DFT results

Task: estimate the HSE (33% exact exchange) defect energies with PBEsol corrections in mass action result for GaAs, doped with 10^18.7 cm⁻³ Zn, grown at 800 °C with anion share 0.3.
Answer: log₁₀(p/cm⁻³) 18.70

Task: estimate the r²SCAN result for LiZnAlF6 in Cmmm, orthorhombic.
Answer: average volume per atom 10.3 Å³/atom

Task: estimate the r2SCAN+U result for Na3MoO4Cl in P4/nmm, tetragonal.
Answer: E_form -2.14 eV/atom

Task: estimate the r²SCAN result for B1 LiCl.
Answer: average volume per atom 16.8 Å³/atom
Measurements on it find a volume of 17.00 Å³/atom (diffraction).

Task: estimate the r²SCAN result for Si: the Si(001) surface with 2 Br and 2 Si added, structure 978bb5.
Answer: net change in energy since the start -0.46 eV

Q: What does r²SCAN give for Fe5AlSi4 in P212121, orthorhombic?
A: The mass per unit volume is 6.18 g/cc, the energy above the convex hull of competing phases is 39 meV atom⁻¹, the atomisation energy per atom is 4.82 eV/atom and the electronic density of states at the Fermi level N(E_F) is 0.49 per eV per atom.

Q: What does RPBE give for Li2Ba2LaP2 (0001) in R-3m, rhombohedral?
A: The RPBE E_ads(N2, molecular) is -0.63 eV.

Q: What does r2SCAN+rVV10 give for AlOBr in Pmmn, orthorhombic?
A: The magnetic moment per atom is 0.00 μB/atom.